With DFT-r2SCAN, we obtain for anatase TiO₂ a volume of 11 Å³/atom. Measurements on it find a volume of 11.36 Å³/atom (diffraction).
Calculations on TaWMo10 (I4/mmm) with EAM (force field) yield a volume of 16 Å³/atom.